First-principles data

1. ordered Hf0.25Zr0.75Se2 (P-43m, No. 215): PBE (remark: doubtful: it includes the strain energy of another functional's geometry) heat of formation -1.14 eV/atom
2. LaRu2Cd2B (P4/mmm): PET-MAD-S 1.6 (machine-learned potential) B0 128 GPa
3. manganese (Fmmm, No. 69), at 10 GPa: PBEsol D(E) averaged from about 0.4 eV below to about 0.4 eV above EF 1.723 states/eV per atom, max. atomic spin moment ms 1.197 μ_B [observed: Mn (I-43m) at ambient pressure: ordered moment 0.6 μB (for Mn)]
4. Tl2InVF6 (Fm-3m): PBE (remark: doubtful: it includes the strain energy of another functional's geometry) heat of formation -2.28 eV/atom
5. eta2-AlCu (C2/m), +0.8% biaxial strain in the (100) plane: PBE D(E) averaged from about 0.2 eV below to about 0.2 eV above EF 0.218 states/eV per atom, E_strained − E_unstrained 1.424 meV per atom, mean biaxial stress (tension positive) 1.757 GPa
6. ordered Ga0.5Al0.5N (P3m1, No. 156): r2SCAN cell length a 3.147 Å, lattice constant c 20.36 Å, density 4.745 g cm⁻³, average nearest-neighbor distance 1.910 Å
7. SnSSe, isolated sheet, strained +3% along both in-plane axes: HSE06@PBE computed electronic band gap 1.65 eV
8. Ca2H3PO6 (P-62m, No. 189): PBEsol (remark: doubtful) static relative permittivity 13.5
9. SnFeGe (Ima2, No. 46), alternating spin-up and spin-down (100) planes: PBEsol average volume per atom 15.7 A^3/atom
10. D03-ordered triiron aluminide: PET-OMat-S (machine-learned potential) (remark: without LO-TO splitting) highest optical phonon frequency at Γ 353 cm-1
11. RhPtAl2 (P4/mmm): PET-OMat-S (machine-learned potential) frequency of the lowest Γ-point optical mode (negative values denote imaginary frequencies) 96.66 cm-1
12. lutetium (P6_3/mmc, No. 194): PBEsol D(E) averaged from about 0.2 eV below to about 0.2 eV above EF 1.616 states/eV per atom, average Fermi velocity 3.198 10⁵ m/s, ħω_p (directional average) 4.446 eV, intraband plasma frequency ωp (E ∥ ab) 3.773 eV, Drude plasma frequency for light polarized along c 5.553 eV, mean ρ0 × λ over crystal directions 9.364 10⁻¹⁶ Ω m²
13. 24R-zinc sulphide (R3m, No. 160), +1% uniaxial strain parallel to [0001]: PBEsol mean transverse strain ε_trans -0.245 %
14. Fe2PtPd (Pmmm, No. 47): EAM (force field) (remark: without LO-TO splitting) highest optical phonon frequency at Γ 244 cm-1
15. CoVO4 (Cmmm, No. 65): PBE heat of formation -1.76 eV/atom
16. NaLaZr2O6 (Cmmm, No. 65): HSEsol computed direct gap Eg,dir 4.443 eV